Computed values

crystal & symmetry & measured & theory & result \\
\hline
RbBaUBr6 & P-31c, no. 163 & - & r2SCAN+U & modulus of the barium nuclear quadrupole coupling e²Qq/h 23.7 MHz; highest zero-field quadrupole resonance frequency of the Ba nuclei 11.9 MHz; main component Vzz of the EFG tensor at Br -6.56 ×10²¹ V/m²; (Vxx − Vyy)/Vzz at the Br site 0.90; modulus of the bromine nuclear quadrupole coupling e²Qq/h 48.9 MHz; highest zero-field quadrupole resonance frequency of the Br nuclei 27.6 MHz \\
CaCoIrB2 & I-4m2 & - & DFT-r2SCAN & ρλ figure of merit along the worst transport axis 90.1 ×10⁻¹⁶ Ω m² \\
SrAu2Bi2 & I4/mmm, no. 139 & - & r2SCAN+rVV10 & ε1 at 633 nm 6.2; imaginary part of the dielectric constant at a wavelength of 633 nm 17 \\
MgHfNiRh & F-43m & - & DFT-r2SCAN & Drude plasma frequency 5.47 eV; Fermi-surface rms average of vF 5.49 ×10⁵ m/s; ρ0λ product 9.46 ×10⁻¹⁶ Ω m² \\
K8ThMo6O24 & P-1, no. 2 & volume 16.64 Å³/atom (293 K, diffraction) & DFT-r2SCAN & volume per atom 16.7 Å³ per atom \\
Ir3Ga2Al & P4/mmm, no. 123 & - & DFT-r2SCAN & distance between the nearest iridium and aluminum atoms 2.60 Å; distance between the nearest iridium and gallium atoms 2.62 Å \\
melilite Sr2CoSi2O7 & - & - & r2SCAN+U & electron density-of-states effective mass 0.46 mₑ; effective density of states at the conduction band edge at 300 K 7.8e+18 cm^-3; energy separation to the next conduction band of the same spin 0.38 eV; hole mass 19 mₑ; mh* (DOS) 13 mₑ; effective valence band density of states (300 K) 1.1e+21 cm^-3 \\
Mg5Zn & Cm, no. 8 & - & DFT-r2SCAN & interband part of Im ε(ω) at a photon energy of 0.5 eV 127; interband part of Im ε(ω) at a photon energy of 0.75 eV 120; interband part of Im ε(ω) at a photon energy of 1 eV 80; interband part of Im ε(ω) at a photon energy of 1.25 eV 51; interband part of Im ε(ω) at a photon energy of 1.5 eV 30; interband part of Im ε(ω) at a photon energy of 2 eV 11 \\